1. Sc3GaN4 (space group C2/m): DFT-r2SCAN mass density 4.938 g/cm³, mean nearest-neighbour distance 2.168 Å, lattice constant a 9.963 Å, b 4.458 Å, unit cell dimension c 8.798 Å, conventional unit-cell parameter β 116.2 degrees
2. Mg2TiSiO6 (space group R3): MACE-MPA-0 (machine-learned potential) (remark: without LO-TO splitting) top zone-centre optical mode 718 cm⁻¹
3. Pb3PSb (space group P2, No. 3), Pmm2 configuration: DFT-PBEsol cell volume per atom 33.7 Å3/atom
4. CrTa2C2 (space group R-3m, No. 166), non-spin-polarized: DFT (LDA) density of states N(E) averaged over approximately EF ± 0.4 eV 0.847 states/eV per atom
5. δ-niobium mononitride: DFT-PBE DOS at the Fermi level 0.490 states/eV per atom, Hill-averaged shear modulus GH 134.5 GPa, aggregate Young's modulus Y (VRH) 352.4 GPa, second-order elastic constant C11 654.3 GPa, second-order elastic constant C12 135.7 GPa, second-order elastic constant C44 83.87 GPa; vs lab value: shear modulus = 165 GPa (Voigt average of elastic constants measured by neutron scattering), Young's modulus = 400 GPa (sound velocity), C11 = 608 GPa (295 K, neutron scattering), C12 = 134 GPa (295 K, neutron scattering), C44 = 117 GPa (295 K, neutron scattering)
6. rutile stannic oxide (space group P42/mnm, No. 136), (001) biaxial strain, ε = +1%: DFT-PBE lattice constant a 4.880 Å, unit cell dimension c 3.221 Å, mass density 6.524 g/cm³, mean nearest-neighbour distance 2.091 Å, smallest first-neighbour distance of tin 2.091 Å, distance from Sn to its farthest first-shell neighbor 2.117 Å; vs lab value: unstrained SnO2 (cassiterite, P42/mnm): density = 7 g/cm³ (synthetic); unstrained SnO2 (tetragonal, P42/mnm): a = 4.737, c = 3.185 Å
7. VSSe (space group P3m1, No. 156), +1.6% biaxial (0001) strain at constant perpendicular cell length: PBE+D3(BJ) density of states N(E) averaged over approximately EF ± 0.2 eV 0.594 states/eV per atom, degree of spin polarisation around EF 1.64 %, maximum local spin moment 0.608 μB, strain-induced change in total energy 4.273 meV per atom, average in-plane normal stress (+ tensile, − compressive) 2.463 GPa
8. CeC3O6H3 (space group R3m, No. 160), (0001) biaxial strain, ε = -2%: MACE-MPA-0 (machine-learned potential) cell volume per atom 10.3 Å3/atom; vs lab value: unstrained CeC3O6H3 (R3m): volume = 10.49 Å³/atom (296 K, diffraction)
9. CrGaS2I2 (space group Pmm2): rev-vdW-DF2 calculated electronic band gap 0.42 eV
10. Pb3BPO3 (space group P63/mmc, No. 194): DFT-PBE E_form -1.10 eV/atom
11. WHfO5 (space group C2, No. 5): DFT-PBEsol calculated direct band gap 2.458 eV
12. ZnHgSe2 (space group P3m1, No. 156): Stillinger-Weber (force field) (remark: without LO-TO splitting) top zone-centre optical mode 317 cm⁻¹
13. inverse Heusler AlCoMn2 (space group F-43m, No. 216), (001) biaxial strain, ε = +2.4%: PBE0 (remark: doubtful) net spin moment 0.50 μ_B/atom; vs lab value: unstrained AlCoMn2 (inverse Heusler, F-43m): saturation moment per atom = 0.487 μB (arc-melted)
14. InAlO3 (space group R32), +2% biaxial strain in the (10-10) plane: PET-MAD-S 1.6 (machine-learned potential) strain-induced change in total energy 9.118 meV per atom, average in-plane normal stress (+ tensile, − compressive) 6.688 GPa
15. Ni2PtFe (space group P3m1, No. 156): DFT-r2SCAN density of states N(E) averaged over approximately EF ± 0.2 eV 0.860 states/eV per atom, mean Fermi velocity ⟨vF⟩ 3.762 10⁵ m/s, degree of spin polarisation around EF -61.94 %, maximum local spin moment 3.041 μB
16. Pb3SnSSe2Te (space group Pmmm, No. 47): DFT-HSE06 (remark: doubtful: the step to a band edge, which was taken from another method's bands, may not hold here) calculated electronic band gap 0.00 eV
17. PtIrMn6 (space group P-6m2, No. 187), (0001) biaxial strain, ε = +0.5%: DFT-r2SCAN DOS at the Fermi level 0.834 states/eV per atom
18. ScInSiGeO7 (space group C2), C2 order with 0% unlike pairs: r²SCAN0 calculated electronic band gap 6.08 eV
19. AlB2-type TaB2 (space group P6/mmm), -0.75% biaxial strain in the (0001) plane: DFT-PBEsol (remark: without LO-TO splitting) top zone-centre optical mode 844 cm⁻¹
20. KNbO3 (space group Pm-3m), -1.5% biaxial strain in the (110) plane: DFT-PBEsol strain-induced change in total energy 6.891 meV per atom, average in-plane normal stress (+ tensile, − compressive) -5.987 GPa
21. Zr3HfO8 (space group P-4m2, No. 115), (100) biaxial strain, ε = +1.5%: AM05 cell volume per atom 11.3 Å3/atom
22. AlZnScO4 (space group R3m, No. 160), (0001) biaxial strain, ε = +2%: PET-OMAD-S (machine-learned potential) minimum optical phonon frequency ω_min at the Γ point (imaginary modes negative) 107.6 cm⁻¹
23. CoCrO4 (space group Pnma): DFT-r2SCAN maximum local spin moment 2.444 μB
24. 4H-zinc sulphide (space group P63mc, No. 186), (0001) biaxial strain, ε = +1.5%: DFT-PBE cell volume per atom 20.6 Å3/atom; vs lab value: unstrained ZnS (4-layer polytype, P63mc): volume = 19.81 Å³/atom (diffraction)